Calculated properties

PBE gives Co2O4Ru (Imma, orthorhombic) (ε_[010] = -1%, uniaxial) a cell parameter a of 5.572 Å, a b-axis lattice constant of 5.897 Å, a unit-cell parameter c of 8.657 Å, a mass per unit volume of 6.606 g/cm^3, a mean NN distance of 1.954 Å and a d_min(Co–first shell) of 1.937 Å.

r2SCAN gives C2Nb3W (Cm, monoclinic) (ε_[001] = -0.5%, uniaxial) a cell parameter a of 11.14 Å, a b-axis lattice constant of 3.116 Å, a unit-cell parameter c of 5.367 Å, a mass per unit volume of 9.902 g/cm^3, a mean NN distance of 2.158 Å and a d_min(C–first shell) of 2.139 Å.

PBE gives Cd3Pr (R-3m, rhombohedral) ((0001) plane strained biaxially by -1%) a cell parameter a of 5.157 Å, a unit-cell parameter c of 12.89 Å, a mass per unit volume of 8.021 g/cm^3, a mean NN distance of 3.162 Å, a d_min(Cd–first shell) of 3.159 Å and a longest Cd–X distance (X = first-shell neighbor) of 3.244 Å.

r2SCAN gives Si6TaTiV (P2, monoclinic) a cell parameter a of 4.662 Å, a b-axis lattice constant of 6.479 Å, a unit-cell parameter c of 4.687 Å, a mass per unit volume of 6.050 g/cm^3, a mean NN distance of 2.515 Å and an angle between the a and c axes of the conventional cell of 119.7 degrees.

PBE predicts that Hf3Si5W4 (Cm, monoclinic) ((001) plane strained biaxially by -1.5%) has a cell parameter a of 10.48 Å, a b-axis lattice constant of 4.374 Å, a unit-cell parameter c of 8.635 Å, a mass per unit volume of 11.85 g/cm^3, a mean NN distance of 2.534 Å and a d_min(Hf–first shell) of 2.682 Å.

PBEsol predicts that Co3NiSi8 (C2/m, monoclinic) ((001) plane strained biaxially by +0.5%) has a cell parameter a of 12.54 Å, a b-axis lattice constant of 3.783 Å, a unit-cell parameter c of 6.492 Å, a mass per unit volume of 5.043 g/cm^3, a mean NN distance of 2.298 Å and a d_min(Si–first shell) of 2.288 Å.

PBE gives AlIn2P2Sb (I-4m2, tetragonal) ((001) plane strained biaxially by +1.5%) a cell parameter a of 4.319 Å, a unit-cell parameter c of 17.74 Å, a mass per unit volume of 4.420 g/cm^3, a mean NN distance of 2.569 Å, a d_min(Al–first shell) of 2.463 Å and a longest Al–X distance (X = first-shell neighbor) of 2.463 Å.

PBEsol predicts that ordered Hf0.5Zr0.5O2 (Pmmn, orthorhombic) (at 4.5 GPa) has a cell parameter a of 3.549 Å, a b-axis lattice constant of 3.549 Å, a unit-cell parameter c of 10.20 Å, a mass per unit volume of 8.627 g/cm^3, a mean NN distance of 2.066 Å and a d_min(Hf–first shell) of 2.060 Å.

PBE predicts that B2Ir5Mn2Ti (P4/mbm, tetragonal) has a cell parameter a of 9.451 Å and a unit-cell parameter c of 2.961 Å.

Measurements on Be (P63/mmc) find a = 2.27, c = 3.59 Å (hexagonal) and a density of 1.85 g/cm³ (α). PBEsol predicts that Be (P63/mmc) has a cell parameter a of 2.257 Å, a unit-cell parameter c of 3.562 Å, a mass per unit volume of 1.905 g/cm^3, a mean NN distance of 2.207 Å, a d_min(Be–first shell) of 2.207 Å and a longest Be–X distance (X = first-shell neighbor) of 2.257 Å.

In the lab, KNbO3 (orthorhombic, Amm2) shows a density of 4.617 g/cm³. PBEsol gives rhombohedral perovskite potassium niobate a cell parameter a of 5.657 Å, a unit-cell parameter c of 6.946 Å, a mass per unit volume of 4.659 g/cm^3 and a mean NN distance of 2.072 Å.

PBE+D3(BJ) gives ordered W0.5Mo0.5SSe (Pm, monoclinic) ((001) plane strained biaxially by -0.5%) a cell parameter a of 5.532 Å, a b-axis lattice constant of 3.198 Å, a unit-cell parameter c of 12.54 Å, a mass per unit volume of 7.513 g/cm^3, a mean NN distance of 2.441 Å and a d_min(Mo–first shell) of 2.398 Å.

PBE+D3(BJ) predicts that BiSe4V (P-6m2, hexagonal) has a cell parameter a of 3.515 Å, a unit-cell parameter c of 12.93 Å, a mass per unit volume of 6.913 g/cm^3 and a mean NN distance of 2.710 Å.

As measured, SnO2 (cassiterite, P42/mnm) at ambient pressure has a density of 6.99 g/cm³ (pure material). PBE gives cubic tin dioxide (Pa-3, cubic) (at 8 GPa) a cell parameter a of 5.109 Å, a mass per unit volume of 7.505 g/cm^3 and a mean NN distance of 2.087 Å.

PBE+U gives AgCrF6K2 (Fm-3m, cubic) a cell parameter a of 8.696 Å.

PBE gives BaLaO6Sn2 (R32, rhombohedral) (at 12 GPa) a cell parameter a of 5.871 Å, a unit-cell parameter c of 14.05 Å, a mass per unit volume of 7.242 g/cm^3, a mean NN distance of 2.183 Å, a d_min(Ba–first shell) of 2.613 Å and a longest Ba–X distance (X = first-shell neighbor) of 2.613 Å.

PBEsol gives GeO6Si2 (C222, orthorhombic) (ε_[001] = +1%, uniaxial) a cell parameter a of 5.124 Å, a b-axis lattice constant of 9.004 Å, a unit-cell parameter c of 5.725 Å, a mass per unit volume of 2.826 g/cm^3, a mean NN distance of 1.631 Å and a d_min(O–first shell) of 1.616 Å.

PBEsol gives a free-standing 2D crystal of nickel oxide (NiO) a cell parameter a of 2.668 Å, a mean NN distance of 1.886 Å, a vertical distance between the top and bottom atoms of 0.000 Å, a d_min(O–first shell) of 1.886 Å and a longest O–X distance (X = first-shell neighbor) of 1.886 Å.

Measurements on Hf0.5Ti0.5O2 (Pbcn) at ambient pressure find a density of 7.21 g/cm³. PBE predicts that ordered Hf0.5Ti0.5O2 (Pmn21, orthorhombic) (at 2 GPa) has a cell parameter a of 3.111 Å, a b-axis lattice constant of 9.452 Å, a unit-cell parameter c of 4.719 Å, a mass per unit volume of 6.947 g/cm^3, a mean NN distance of 1.998 Å and a d_min(Ti–first shell) of 1.944 Å.

PBE+U predicts that Eu3Ge6Si2Sr (C2, monoclinic) has a cell parameter a of 9.525 Å, a b-axis lattice constant of 9.478 Å, a unit-cell parameter c of 6.696 Å and an angle between the a and c axes of the conventional cell of 90.40 degrees.

PBEsol predicts that ordered Si0.5Ge0.5 (Cm, monoclinic) has a cell parameter a of 13.00 Å, a b-axis lattice constant of 3.921 Å, a unit-cell parameter c of 6.789 Å, a mass per unit volume of 3.926 g/cm^3, a mean NN distance of 2.384 Å and an angle between the a and c axes of the conventional cell of 100.0 degrees.

PBE+D3(BJ) gives ordered W0.5Mo0.5S2 (Pmma, orthorhombic) a cell parameter a of 12.12 Å, a b-axis lattice constant of 3.152 Å, a unit-cell parameter c of 5.461 Å, a mass per unit volume of 6.497 g/cm^3, a mean NN distance of 2.402 Å and a d_min(S–first shell) of 2.400 Å.

PBE predicts that Cd7S3Se2Te2 (Imm2, orthorhombic) has a cell parameter a of 4.390 Å, a b-axis lattice constant of 30.82 Å, a unit-cell parameter c of 6.178 Å, a mass per unit volume of 5.149 g/cm^3 and a mean NN distance of 2.641 Å.

PBEsol gives GaAlAsSb (R3m) (+1.5% biaxial strain in the (0001) plane) a cell parameter a of 4.234 Å, a unit-cell parameter c of 20.33 Å, a mass per unit volume of 4.631 g/cm^3, a mean NN distance of 2.522 Å, a d_min(Al–first shell) of 2.546 Å and a longest Al–X distance (X = first-shell neighbor) of 2.670 Å.

PBEsol gives AlInO3 (R3c, rhombohedral) ((0001) plane strained biaxially by -1.6%) a cell parameter a of 5.068 Å, a unit-cell parameter c of 13.50 Å, a mass per unit volume of 6.298 g/cm^3, a mean NN distance of 1.919 Å, a d_min(In–first shell) of 2.087 Å and a longest In–X distance (X = first-shell neighbor) of 2.271 Å.

PBEsol predicts that BaO2SSn (P4/mmm, tetragonal) has a cell parameter a of 4.238 Å, a unit-cell parameter c of 4.968 Å, a mass per unit volume of 5.957 g/cm^3, a mean NN distance of 2.368 Å, a d_min(Ba–first shell) of 2.997 Å and a longest Ba–X distance (X = first-shell neighbor) of 3.265 Å.

PBE gives Fe2Lu12MnPb2 (I4/mmm, tetragonal) a cell parameter a of 9.595 Å and a unit-cell parameter c of 9.274 Å.

Experimentally, IrSn2 (Fm-3m) has a = 6.338 Å (fluorite type). PBEsol predicts that IrSn2 (Fm-3m, cubic) has a cell parameter a of 6.337 Å, a mass per unit volume of 11.21 g/cm^3, a mean NN distance of 2.744 Å, a d_min(Sn–first shell) of 2.744 Å and a longest Sn–X distance (X = first-shell neighbor) of 2.744 Å.

PBE gives ordered Mg0.5Zn0.5Se (R-3m, rhombohedral) a cell parameter a of 3.850 Å, a unit-cell parameter c of 18.84 Å, a mass per unit volume of 5.100 g/cm^3, a mean NN distance of 2.707 Å and a smallest separation between any zinc atom and another atom of 2.693 Å.

PBEsol gives CoAg2Al (P3m1) (-0.75% uniaxial strain along [11-20]) a cell parameter a of 2.804 Å, a unit-cell parameter c of 8.583 Å, a mass per unit volume of 8.616 g/cm^3, a mean NN distance of 2.563 Å, a d_min(Al–first shell) of 2.404 Å and a longest Al–X distance (X = first-shell neighbor) of 2.406 Å.

Experimentally, CoGe (Ni3Sn4 type, C2/m) at ambient pressure has a density of 8.24 g/cm³ (pycnometric). Experimentally, CoGe (P213) at ambient pressure has a = 4.64 Å (295 K, powder X-ray diffraction). PBE predicts that cubic cobalt monogermanide (at 15 GPa) has a cell parameter a of 4.514 Å, a mass per unit volume of 9.503 g/cm^3, a mean NN distance of 2.349 Å, a d_min(Ge–first shell) of 2.349 Å, a longest Ge–X distance (X = first-shell neighbor) of 2.798 Å and a relative volume change of -7.390 %.

PBEsol predicts that Cu4Mn4PAs3 (Amm2) (-2% biaxial strain in the (001) plane) (remark: not the ground state; doubtful) has a cell parameter a of 3.419 Å, a b-axis lattice constant of 6.922 Å, a d_min(As–first shell) of 2.324 Å, a longest As–X distance (X = first-shell neighbor) of 2.610 Å and a lattice strain Δd/d_0 of the (001) planes of 1.229 %.